Calculated properties

r2SCAN run on Al4ZrCN4 (space group R3m) finished: average volume per atom = 11.2 Å³/atom
r2SCAN run on Rb2CdGe (space group Cmcm) finished: average volume per atom = 37.4 Å³/atom
PBE0 run on Sr2LaTa3O11 (space group Pn-3) finished: average volume per atom = 13.8 Å³/atom; vs lab value: Sr2LaTa3O11 (Immm): volume 13.71 Å³/atom (diffraction)
r2SCAN run on ZnGa3ON3 (space group R3m) finished: average volume per atom = 11.5 Å³/atom